## fluorite-type SrCl2, at 3 GPa
GW (G₀W₀@LDA) results
remark: doubtful: the step to a band edge, which was taken from another method's bands, may not hold here
calculated Eg: 7.90 eV
expt.: SrCl2 (Fm-3m) at ambient pressure: band gap = 7.5 eV

## TiSi3C4 (P-4m2), +1% biaxial strain in the (001) plane
GGA-PBE results
calculated Eg: 1.08 eV

## Sc3MgB8 (P6/mmm, no. 191)
GGA-PBEsol results
calculated Eg: 0.00 eV

## half-Heusler CoTiSb, (001) biaxial strain, ε∥ = +2.4%, ε⊥ = 0
WC results
calculated Eg: 0.98 eV

## KScO2 (R-3m)
HSE results
calculated Eg: 5.37 eV

## cubic Mg2Si
SCAN results
calculated Eg: 0.44 eV
expt.: band gap = 0.77 eV (antifluorite, 0 K, indirect)

## Zr3TiN4 (P4/mmm, no. 123)
r²SCAN results
calculated Eg: 0.00 eV

## In2Na (P6_3/mmc, no. 194)
r²SCAN results
calculated Eg: 0.00 eV

## half-Heusler PtYSb
HSE03 results
calculated Eg: 0.78 eV
expt.: band gap = 0.16 eV (high-temperature resistivity)

## GeSi3 (R3m)
GGA-PBEsol results
calculated Eg: 0.41 eV

## SiC (P-6m2), -1.5% biaxial strain in the (0001) plane
LDA (VWN) results
calculated Eg: 1.71 eV
expt.: unstrained SiC (α (hexagonal), P63mc): band gap = 3.1 eV

## defect chalcopyrite CdGa2Se4 (I-4)
PBE0 results
calculated Eg: 3.08 eV
expt.: band gap = 2.43 eV (defect chalcopyrite, 298 K)